| formula | space group | functional | average volume per atom [Å³ per atom] | observed |
|---|---|---|---|---|
| K2AuH3 | C2/c | r²SCAN | 20 | - |
| Pr3Mn4Sn4 | #71 | r²SCAN | 24 | - |
| TaNbCo2 | #11 | r²SCAN | 14 | - |
| TiCu6Be6 | #71 | r²SCAN | 10 | - |
| Y3MgAgAu2Cd2 | #38 | r²SCAN | 23 | - |
| Na2SrNpCl8 | #10 | r2SCAN+rVV10 | 29 | - |
| TlNi2S3 | #164 | r²SCAN | 19 | - |
| HgGaAlS4 | #82 | r²SCAN | 23 | - |
| BaTe2 | #12 | r2SCAN+rVV10 | 40 | - |
| claudetite I (As2O3) | - | r2SCAN+rVV10 | 15 | volume 16.56 Å³/atom (diffraction) |
| YZrGe | #139 | r²SCAN | 23 | - |
| CsInP2Se7 | C2 | r2SCAN+rVV10 | 30 | - |
| PrNpO4 | R-3m | r²SCAN | 14 | - |
| NaAlGeSe3 | #11 | r2SCAN+rVV10 | 23 | - |
| Hf4SbAsP2 | P-6m2 | r²SCAN | 20 | - |
| CsRbTiF6 | #149 | r²SCAN | 23 | - |
| GdCuOS | #129 | r²SCAN | 15 | - |
| CaPd2Zn2 | #139 | r²SCAN | 19 | - |
| Ba2RhTeO6 | #166 | r²SCAN | 15 | - |
| C11H17NO3S | P-1 | r2SCAN+rVV10 | 9 | - |
| NbCoZn | P-62m | r²SCAN | 14 | - |
| Sr2BiSbS5 | #36 | r2SCAN+rVV10 | 26 | - |
| Hf4MoIn3 | #123 | r²SCAN | 21 | - |
| Ba2Sc2Bi2As | I4/mmm | r2SCAN+rVV10 | 33 | - |
| MnVO4 | #63 | r2SCAN+U | 12 | - |
| Ti2BiSe | #14 | r²SCAN | 21 | - |
| Ag3(NO3)2(N3) | #36 | r²SCAN | 13 | - |
| HfCoRuAl | F-43m | r²SCAN | 14 | - |
| Ba4CdRu3O12 | #12 | r²SCAN | 15 | - |
| La2RhPt4Sn3 | P-4m2 | r²SCAN | 22 | - |
| Zr3C2S | #194 | r²SCAN | 15 | - |
| TaPd8Al2 | #12 | r²SCAN | 15 | - |